formula	symmetry	theory	remark	result	observed
monoclinic ZnAs2	-	GGA-PBEsol	-	unit-cell parameter a 9.210 Å; unit-cell edge length b 7.664 Å; lattice parameter c 8.003 Å; lattice angle β 102.57 degrees	a = 9.287, b = 7.691, c = 8.01 Å (X-ray diffraction, on the paper's own axes)
chalcopyrite AgAlTe2	-	AM05	-	unit-cell parameter a 6.305 Å; lattice parameter c 12.149 Å	a = 6.309, c = 11.85 Å (chalcopyrite, 298 K)
FeAl2O4	Fd-3m	revTPSS	-	unit-cell parameter a 8.163 Å	a = 8.15 Å (hercynite, spinel, 298 K, X-ray diffraction)
CdP4	#14	r²SCAN	-	unit-cell parameter a 5.290 Å; unit-cell edge length b 5.176 Å; lattice parameter c 7.662 Å; lattice angle β 99.48 degrees	a = 5.27, b = 5.19, c = 7.66 Å (X-ray diffraction, on the paper's own axes)
FeV2O4	Fd-3m	optB86b-vdW	-	unit-cell parameter a 8.355 Å	a = 8.445 Å (powder XRD)
CaSnO3	Pnma	PBE+D3	-	unit-cell parameter a 5.715 Å; unit-cell edge length b 7.931 Å; lattice parameter c 5.532 Å	a = 3.93 Å (E2_1 (perovskite type), on the paper's own axes)
α-AlO(OH)	-	revTPSS	-	unit-cell parameter a 9.455 Å; unit-cell edge length b 2.855 Å; lattice parameter c 4.437 Å	a = 9.425 Å (Pbnm b is Pnma a, on the paper's own axes)
perovskite NaMnF3	-	LAK	-	unit-cell parameter a 5.737 Å; unit-cell edge length b 7.955 Å; lattice parameter c 5.477 Å	a = 5.747, b = 8.004, c = 5.548 Å (diffraction, on the paper's own axes)
Cu3Mg(OH)6Cl2	#164	GGA-PBEsol	-	unit-cell parameter a 6.205 Å; lattice parameter c 5.698 Å	a = 6.273, c = 5.747 Å (293 K, diffraction)
Nb3Se5Cl7	#11	BEEF-vdW	-	unit-cell parameter a 8.316 Å; unit-cell edge length b 12.807 Å; lattice parameter c 8.393 Å; lattice angle β 106.43 degrees	-
InF3	#167	vdW-DF-cx	-	unit-cell parameter a 5.272 Å; lattice parameter c 14.675 Å	a = 5.419, c = 14.43 Å (VF3 type)
tremolite (Ca2Mg5Si8O22(OH)2)	-	B3LYP	-	unit-cell parameter a 9.978 Å; unit-cell edge length b 18.173 Å; lattice parameter c 5.325 Å; lattice angle β 104.20 degrees	-
SrHI3O9	#14	PBE0	-	unit-cell parameter a 7.114 Å; unit-cell edge length b 16.330 Å; lattice parameter c 7.444 Å; lattice angle β 92.59 degrees	-
tetragonal TlInSe2	I4/mcm	B3LYP	-	unit-cell parameter a 8.506 Å; lattice parameter c 7.063 Å	a = 8.075 Å
Ba4Ru3O10	Cmce	AM05	-	unit-cell parameter a 5.715 Å; unit-cell edge length b 13.223 Å; lattice parameter c 12.991 Å	a = 5.759, b = 13.228, c = 13.034 Å (single crystal, 20 K, synchrotron single-crystal X-ray diffraction, on the paper's own axes)
CsGdCdSe3	#63	GGA-PBEsol	-	unit-cell parameter a 4.254 Å; unit-cell edge length b 15.827 Å; lattice parameter c 11.039 Å	a = 4.278, b = 15.832, c = 11.155 Å (153 K, diffraction, on the paper's own axes)
Ba3Tb2P4S16	#60	HSE06+D3	-	unit-cell parameter a 18.834 Å; unit-cell edge length b 10.128 Å; lattice parameter c 12.460 Å	a = 19.113, b = 10.261, c = 12.616 Å (293 K, diffraction, on the paper's own axes)
D022 NbAl3	#139	OFR2	-	unit-cell parameter a 3.826 Å; lattice parameter c 8.557 Å	a = 3.845, c = 8.601 Å (diffraction)
hexagonal graphite (C)	-	vdW-DF2	-	unit-cell parameter a 2.475 Å; lattice parameter c 7.046 Å	a = 2.456, c = 6.706 Å (graphite)
CsLu7S11	Cmce	GGA-PBE	-	unit-cell parameter a 15.373 Å; unit-cell edge length b 13.421 Å; lattice parameter c 18.891 Å	a = 15.228, b = 13.357, c = 18.777 Å (293 K, diffraction, on the paper's own axes)
half-Heusler HfPdSn	F-43m	SCAN	-	unit-cell parameter a 6.279 Å	a = 6.299 Å (diffraction)
CsLiSO4	Pnma	revPBE+D3	-	unit-cell parameter a 8.794 Å; unit-cell edge length b 5.502 Å; lattice parameter c 9.667 Å	a = 8.809, b = 5.449, c = 9.444 Å (diffraction, on the paper's own axes)
Na2Ti2As2O	#139	optB86b-vdW	-	unit-cell parameter a 4.044 Å; lattice parameter c 15.201 Å	a = 4.07, c = 15.288 Å
inverse Heusler Fe2CoGa	-	HSEsol	-	unit-cell parameter a 5.746 Å	-
K3Nb2AsSe11	Cc	GGA-PBEsol	-	unit-cell parameter a 14.793 Å; unit-cell edge length b 12.964 Å; lattice parameter c 9.754 Å; lattice angle β 99.17 degrees	-
tetragonal scheelite BiVO4	#88	HSE06+D3	-	unit-cell parameter a 5.074 Å; lattice parameter c 11.517 Å	a = 5.147, c = 11.722 Å (tetragonal scheelite type)
delafossite CuFeO2	#166	r²SCAN+D3	-	unit-cell parameter a 3.016 Å; lattice parameter c 17.071 Å	a = 3.03, c = 17.09 Å (delafossite)
corundum-type Ti2O3	R-3c	r²SCAN+D3	-	unit-cell parameter a 5.081 Å; lattice parameter c 13.707 Å	a = 5.155, c = 13.61 Å (corundum)
Na2CdGe2Se6	#9	BLYP	it relaxed far from the starting structure	unit-cell parameter a 8.151 Å; unit-cell edge length b 13.786 Å; lattice parameter c 12.979 Å; lattice angle β 101.50 degrees	-
K3GdF6	P21/c	RPBE	-	unit-cell parameter a 6.612 Å; unit-cell edge length b 6.830 Å; lattice parameter c 11.544 Å; lattice angle β 124.38 degrees	a = 6.376, b = 6.592 Å (single crystal, single-crystal X-ray diffraction, on the paper's own axes)
K2PdSe10	Pbam	r²SCANh	-	unit-cell parameter a 8.496 Å; unit-cell edge length b 16.749 Å; lattice parameter c 11.128 Å	-
Li3NiCoMnO6	#5	BEEF-vdW	-	unit-cell parameter a 5.034 Å; unit-cell edge length b 8.674 Å; lattice parameter c 5.061 Å; lattice angle β 109.52 degrees	-